First-principles data

GFN1-xTB (tight binding) gives W7Nb intermetallic (No. 200) a volume of 17.4 Å³ per atom.
HSE06@PBE predicts that Li2O (lithium oxide) (No. 225) (under biaxial strain of -3% in the (001) plane, other dimensions fixed) has a computed band gap of 6.74 eV. When unstrained Li2O (Fm-3m) is measured, the band gap is 8.0 eV.
PBEsol predicts that SbGaP2 (R3m) has a density of states within about 0.2 eV of the Fermi level of 0.160 states/eV per atom and a mean Fermi velocity of 4.780 10⁵ m/s.
PET-OMat-S (machine-learned potential) predicts that cubic KTaO3 ((001)-plane biaxial strain: -2.4%) has an energy relative to the unstrained cell of 23.26 meV/atom and a mean in-plane stress, positive in tension of -12.64 GPa.
PBEsol gives L10 PtCd an elastic Debye temperature of 253.5 K.
PBEsol gives Co2HfSi2 (cobalt hafnium silicide) (No. 139) a volume of 13.0 Å³ per atom.
WC+SOC gives GeO2 (No. 141) a computed band gap of 2.33 eV. In the lab, GeO2 (rutile, P42/mnm) shows a band gap of 4.68 eV (10 K, optical absorption).
MACE-MPA-0 (machine-learned potential) predicts that Al2Ir (P4/mmm) has a volume of 17.0 Å³ per atom.